DFT results

ZnTl2SiP4 in I-42m | r2SCAN | net moment 0.00 μB per atom
K₂LiCoH₆ in #58 | r²SCAN+rVV10 | net moment 0.00 μB per atom
Nb₄SiC₃ MAX phase | r2SCAN | net moment 0.00 μB per atom
rock-salt DySb | r2SCAN (remark: 4f moments left out) | net moment 0.00 μB per atom [lab value: saturation moment per atom 5 μB (tetragonally distorted rocksalt, field-induced ferromagnetic, single crystal, 1.8 K, magnetisation)]
K2LaMoO5 in Pnma | r2SCAN | net moment 0.00 μB per atom
ScZr₄Os₅ in #12 | r2SCAN | net moment 0.00 μB per atom
cubic double perovskite Sr₂AlSbO₆ | r2SCAN | net moment 0.00 μB per atom
delafossite AgRhO₂ | r2SCAN | net moment 0.00 μB per atom
RuRh₃In₄ in #123 | r²SCAN+rVV10 | net moment 0.00 μB per atom
Ti₃Nb₂C₃N₂ in #166 | r2SCAN | net moment 0.00 μB per atom
BeSiB2O6 in Fdd2 | r2SCAN | net moment 0.00 μB per atom
Y₃Zn₂Al₂Si₄P in #160 | r2SCAN | net moment 0.00 μB per atom
CuIn₄N₄ in #187 | r2SCAN (remark: the magnetic order is undecided) | net moment 0.11 μB per atom
LuZnF₅ in #15 | r2SCAN | net moment 0.00 μB per atom
Tl₄In₄(BH₄)I₇ in #6 | r²SCAN+rVV10 | net moment 0.00 μB per atom
pyrochlore TlNbO₃ | HSE06 | net moment 0.00 μB per atom